{"formula": "MgH6Cu3O6Cl2", "sg": "P-3m1", "xc": "N12", "largest atomic spin magnetic moment [Bohr magnetons]": 0.580}
{"formula": "Mn3WO6", "sg": "R-3", "xc": "r2SCAN", "remark": "not the ground state", "largest atomic spin magnetic moment [Bohr magnetons]": 4.492, "observed": "Mn3WO6 (Ni3TeO6-type, R3): ordered moment = 4.4 μB (for Mn, 5 K, neutron powder diffraction)"}
{"formula": "Sr₃HfFe₂O₉", "sg": "P3̄m1", "xc": "PBEsol+U", "largest atomic spin magnetic moment [Bohr magnetons]": 3.583}
{"formula": "VPt₂S₃Se₃", "sg": "Cm", "case": "nanosheet, number of layers: 2", "xc": "LDA", "remark": "doubtful: the smearing may have much effect on the result", "largest atomic spin magnetic moment [Bohr magnetons]": 0.986}
{"formula": "CsRb₃Gd₄Se₈", "sg": "R3̄m", "xc": "HSE06", "largest atomic spin magnetic moment [Bohr magnetons]": 6.872}
{"formula": "(101̄0)-oriented MnPtF₆ surface", "sg": "R3̄", "case": "7.6 Å thin film", "xc": "HSE06", "remark": "not the ground state", "largest atomic spin magnetic moment [Bohr magnetons]": 3.649}
{"formula": "(100)-oriented CoIn₂ surface", "sg": "Fddd", "case": "6.4 Å thin film", "xc": "PBEsol", "largest atomic spin magnetic moment [Bohr magnetons]": 1.252}
{"formula": "CrCdO6I", "sg": "P312", "xc": "LDA", "remark": "not the ground state; doubtful: the moment doesn't fit the electron count, so bands are partly filled on this k-mesh", "largest atomic spin magnetic moment [Bohr magnetons]": 2.801}
{"formula": "(010)-oriented Sr2PbO4-type Mn₂GeO₄ surface", "case": "13.9 Å thin film", "xc": "r2SCAN", "remark": "not the ground state; doubtful: the result may have an error that comes from the set-up or the analysis", "largest atomic spin magnetic moment [Bohr magnetons]": 4.337}
{"formula": "(110)-oriented Cs₂LiFeCl₆ surface", "sg": "Fm3̄m", "case": "7.1 Å thin film", "xc": "HSE12s", "remark": "not the ground state", "largest atomic spin magnetic moment [Bohr magnetons]": 4.212}
{"formula": "(100)-oriented CsCuF₃ surface", "sg": "P4/mbm", "case": "9.7 Å thin film", "xc": "HSE06", "largest atomic spin magnetic moment [Bohr magnetons]": 0.829}
{"formula": "KCrO₂", "sg": "C2/m", "xc": "TASK", "largest atomic spin magnetic moment [Bohr magnetons]": 3.055}
{"formula": "beta′-MoO₃", "case": "indium at the molybdenum position (In_Mo) (site 1 of 2), 1 in every 8 substituted", "xc": "AM05", "largest atomic spin magnetic moment [Bohr magnetons]": 0.562}
{"formula": "MoSn2O6", "sg": "P42/mnm", "xc": "LDA", "remark": "doubtful: the moment doesn't fit the electron count, so bands are partly filled on this k-mesh", "largest atomic spin magnetic moment [Bohr magnetons]": 0.984}
{"formula": "(100)-oriented VBiO₃ surface", "sg": "Pnma", "case": "5.6 Å thin film", "xc": "HSE12", "largest atomic spin magnetic moment [Bohr magnetons]": 1.482}
{"formula": "Y₂NiF₈", "sg": "C2/m", "xc": "PBEsol+U", "largest atomic spin magnetic moment [Bohr magnetons]": 1.794}
{"formula": "double perovskite La₂ZnIrO₆", "xc": "HSE06", "largest atomic spin magnetic moment [Bohr magnetons]": 0.576, "observed": "ordered moment = 0.87 μB (monoclinic double perovskite, for Ir, 1.8 K, neutron powder diffraction)"}
{"formula": "CoGeO3", "sg": "C2/c", "xc": "GAM", "largest atomic spin magnetic moment [Bohr magnetons]": 2.626, "observed": "ordered moment = 2.86 μB (single crystal, for Co, 3 K, single-crystal neutron diffraction)"}
{"formula": "Ag2CrGaF8", "sg": "Cmmm", "case": "(010) surface, 3.8 Å film", "xc": "r2SCAN+rVV10", "largest atomic spin magnetic moment [Bohr magnetons]": 2.553}
{"formula": "RbTiSe2", "sg": "C2/c", "case": "(001) surface, 11.0 Å film", "xc": "GAM", "largest atomic spin magnetic moment [Bohr magnetons]": 0.981}
{"formula": "VPt₃Se₈", "sg": "P2/m", "xc": "HSE06", "largest atomic spin magnetic moment [Bohr magnetons]": 1.902}
{"formula": "AlB2-type PuB₂", "xc": "HSE06", "remark": "not the ground state", "largest atomic spin magnetic moment [Bohr magnetons]": 4.724}
{"formula": "Fr₅AuBr₄", "sg": "Fmmm", "case": "sulfur at the bromine position (S_Br) (site 2 of 2), 1 in every 12 substituted", "xc": "r2SCAN", "remark": "doubtful: two programs disagree under PBEsol", "largest atomic spin magnetic moment [Bohr magnetons]": 0.882}
{"formula": "(001)-oriented Y₆CoBr₁₀ surface", "sg": "P1̄", "case": "8.4 Å thin film", "xc": "optB88-vdW", "largest atomic spin magnetic moment [Bohr magnetons]": 0.159}
{"formula": "MnGeCl₄", "sg": "C2/m", "xc": "rev-vdW-DF2", "largest atomic spin magnetic moment [Bohr magnetons]": 4.405}
{"formula": "Sc₂VO₅", "sg": "I4̄", "xc": "HLE17", "largest atomic spin magnetic moment [Bohr magnetons]": 1.318}
{"formula": "Ba₃VO₅", "sg": "I4/mcm", "xc": "r2SCAN", "largest atomic spin magnetic moment [Bohr magnetons]": 0.758}
{"formula": "LiHfPtAl", "sg": "F4̄3m", "case": "zinc at the aluminum position (Zn_Al), 1 in every 8 substituted", "xc": "r2SCAN", "largest atomic spin magnetic moment [Bohr magnetons]": 0.095}
{"formula": "BaSr₂Ti₃O₉", "sg": "P4/mmm", "case": "nitrogen at the oxygen position (N_O) (site 4 of 4), x_N = 11.1%", "xc": "r2SCAN", "remark": "doubtful", "largest atomic spin magnetic moment [Bohr magnetons]": 0.617}
{"formula": "wurtz-kesterite Li₂CoSnS₄", "xc": "LDA", "largest atomic spin magnetic moment [Bohr magnetons]": 2.306}
{"formula": "GdLa2O3", "sg": "P-3m1", "case": "(10-10) surface, 6.1 Å film", "xc": "HSE06", "remark": "doubtful: the result may have an error that comes from the set-up or the analysis", "largest atomic spin magnetic moment [Bohr magnetons]": 6.947}
{"formula": "USbTe", "sg": "P4/nmm", "xc": "HSE03", "largest atomic spin magnetic moment [Bohr magnetons]": 2.590, "observed": "ordered moment = 1.93 μB (tetragonal P4/nmm, single crystal, for U, magnetization)"}